PBEsol run on LiCo2 [P63/mmc] finished: density of states within about 0.4 eV of the Fermi level = 1.000 states/eV per atom, spin polarisation near the Fermi level = -54.91 %, largest spin moment on one atom = 1.633 μB
PBEsol run on alpha-cristobalite SiO₂ finished: volume = 15 Å³/atom [experiment: volume = 14.40 Å³/atom (338 K, diffraction)]
PBEsol run on trigonal ZrTi₅N₆ [No. 164] finished: density of states within about 0.4 eV of the Fermi level = 0.384 states/eV per atom
SevenNet-0 (machine-learned potential) run on monoclinic La₂TaSbO₈ [No. 8] finished: volume = 14 Å³/atom
PET-OMAD-S (machine-learned potential) run on orthorhombic YAlGe [No. 63] finished: volume = 20 Å³/atom [experiment: volume = 20.31 Å³/atom (diffraction)]
PET-OMat-S (machine-learned potential) run on rhombohedral ordered GeTe₀.₂₅Se₀.₇₅ [No. 160], phosphorus on the tellurium site (PTe), 1 in 4 finished: substitution energy = 0.4 eV
PBEsol run on cubic Laves phase LuAl₂ [No. 227], neutral hydrogen interstitial (Hᵢ), 24-atom cell, Al-rich finished: formation energy = 0.0 eV
HSE06@PBE run on (11-20) trigonal ordered CdS₀.₅Se₀.₅ surface [No. 156], 6.3 Å film finished: ionization potential = 6.5 eV
SevenNet-0 (machine-learned potential) run on trigonal Pb₂SnS₃ [No. 164], neutral tin monovacancy (VSn), 24-atom cell, from the pure elements finished: formation energy = 1.0 eV
PBE run on Al3SbAs2 [P3m1], (11-20) surface, 8.3 Å film finished: ionization potential = 5.1 eV
PBEsol run on orthorhombic HfTaNbC₃ [No. 44], neutral niobium antisite on the hafnium site (NbHf), 30-atom cell, from the pure elements finished: formation energy = 0.9 eV
PBE run on tetragonal ordered Hf₀.₅Zr₀.₅C [No. 123] finished: density of states within about 0.4 eV of the Fermi level = 0.143 states/eV per atom
r2SCAN run on orthorhombic MoReS₂Te₂ [No. 44], neutral tellurium monovacancy (VTe) (next to 1 Mo and 2 Re), 24-atom cell finished: density of states within about 0.4 eV of the Fermi level = 0.367 states/eV per atom
HSE06 run on rhombohedral ordered In₀.₅Ga₁.₅O₃ [No. 146] finished: theoretical band gap = 3.9 eV [experiment: In0.5Ga1.5O3 (alloy, monoclinic beta-Ga2O3 type (dominant), C2/m): band gap = 4.55 eV (film)]
MACE-MPA-0 (machine-learned potential) run on (11-20) trigonal HfZrNbN₃ surface [No. 156], 6.4 Å film finished: surface energy = 2.2 J/m2
PBE run on infinite-layer CaCuO₂, neutral copper monovacancy (VCu), 32-atom cell finished: density of states within about 0.4 eV of the Fermi level = 0.202 states/eV per atom
PBEsol run on WO2 [P21/c] finished: volume = 10 Å³/atom [experiment: volume = 11.09 Å³/atom (diffraction)]
PBEsol run on (11-20) rhombohedral LaAlH₆ surface [No. 166], 12.9 Å film finished: ionization potential = 5.3 eV
r2SCAN run on monoclinic BiSbS₃ [No. 11], 2D form, 2 layers finished: electron affinity = 5.1 eV
PBEsol run on Sc3In2N5 [C2/m], Ti substituting for Sc (site 1 of 2), 1 in 9 finished: lattice constant a = 10.57 Å, lattice constant b = 3.214 Å, lattice constant c = 7.862 Å, mean distance from the doped site to its 6 nearest neighbours = 2.167 Å, change in volume per atom = -1.087 %
PBEsol run on TiSnSe₂S₂, 2D form (remark: doubtful: it includes the strain energy of another functional's geometry) finished: energy of mixing from TiSnS4 and TiSnSe4 as such sheets = 0.323 meV/atom
r2SCAN run on WSTe [R3m], sheet, 2 layers (remark: doubtful: the gap is so narrow that the bands may be crossed or inverted) finished: theoretical smallest direct gap = 0.420 eV
GFN1-xTB (tight binding) run on Al3GaAs4 [P-43m] finished: shear modulus (Hill average) = 28.25 GPa, Young's modulus (Hill average) = 73.98 GPa, energy of mixing from AlAs and GaAs in the F-43m structure = -22.49 meV/atom, Poisson's ratio (Hill average) = 0.309, Vickers hardness (empirical estimate) = 4.266 GPa, longitudinal speed of sound in a polycrystal = 4.931 km/s
PBEsol run on monoclinic Li₂Ga₂TaVS₈ [No. 12] finished: magnetic moment = 0.1 μB/atom
AM05 run on orthorhombic PdNiGeSi [No. 31] finished: density of states within about 0.2 eV of the Fermi level = 0.275 states/eV per atom
r2SCAN run on lautite (CuAsS) finished: volume = 19 Å³/atom [experiment: volume = 19.37 Å³/atom (diffraction)]
LDA run on (10-10) wurtzite CdTe surface, 3.9 Å film finished: electron affinity = 3.8 eV [experiment: CdTe (F-43m): electron affinity = 4.28 eV]
MACE-MPA-0 (machine-learned potential) run on (010) monoclinic ordered GeS₀.₅Te₀.₅ surface [No. 8], 4.0 Å film finished: surface energy = 0.1 J/m2
PBE run on trigonal In₂Ga₃AlN₆ [No. 156], carbon on the nitrogen site (CN) (site 2 of 6), 1 in 18 finished: substitution energy = 3.4 eV
PBE run on CuAlNCl [P3m1] finished: formation energy = -0.7 eV/atom
PW91 run on Mn2SbBi [P-6m2], (11-20) surface, 6.3 Å film finished: density of states within about 0.2 eV of the Fermi level = 0.492 states/eV per atom, spin polarisation near the Fermi level = -5.71 %, largest spin moment on one atom = 3.658 μB
PBEsol run on Hf2TiSe4Te2 [P3m1] (remark: doubtful) finished: density of states within about 0.4 eV of the Fermi level = 0.244 states/eV per atom